Li₂Ga₇ (C2/m) by r²SCAN -> E_f -0.23 eV atom⁻¹
Ra₂YPaO₆ (I4/m), temperature: 1600 by PET-MAD, by heating in classical dynamics -> first structural phase transition temperature (change in average-structure symmetry, MD with a universal MLIP) 150 K
CoMnO₂ (Pna2₁) by r²SCAN+U -> energy gain of the FM state over the most stable alternative spin configuration -111 meV per magnetic atom
Sc₃Ir₁₀Ga₇ (C2/m) by r²SCAN -> mass density 14.52 g/cm3, cohesive energy per atom 5.85 eV atom⁻¹, DOS(E_F) 0.22 per eV per atom
Ni₂GaOF₅ (I4₁md) by a study of an altermagnet's splitting in HSE06 (with r²SCAN+U's k-mesh correction) (remark: from a coarse k-mesh) -> HSE06-calculated average altermagnetic (AM) splitting of opposite-spin bands 0.132 eV
ScNi₄Al (F4̄3m) by r²SCAN -> magnetic moment per atom 0.00 μ_B/atom
FeThBr₆ (P1) by r²SCAN+U+rVV10 -> theoretical direct band gap 3.25 eV
LaAgF₄ (P4/mmm) by r²SCAN -> mass density 5.57 g/cm3, energy relative to the most stable decomposition products 58 meV per atom
B-type dysprosia by HSE (remark: 4f levels left out) -> theoretical energy gap 5.65 eV [expt.: Dy2O3 (Ia-3): band gap = 4.9 eV]
Cs₄CrP₂Cl₂ (C2/m) by r²SCAN+rVV10 -> mass density 3.64 g/cm3, energy relative to the most stable decomposition products 71 meV per atom, cohesive energy per atom 3.11 eV atom⁻¹, DOS(E_F) 0.24 per eV per atom
tetragonal scheelite BVO (I4₁/a) by r²SCAN+U -> volume 12.7 Å3/atom [expt.: BiVO4 (Pbcn): volume = 13.46 Å³/atom (diffraction)]
Pr2BeSiB6 (Amm2) by GGA-PBE -> mass density 4.96 g/cm3, DOS(E_F) 0.11 per eV per atom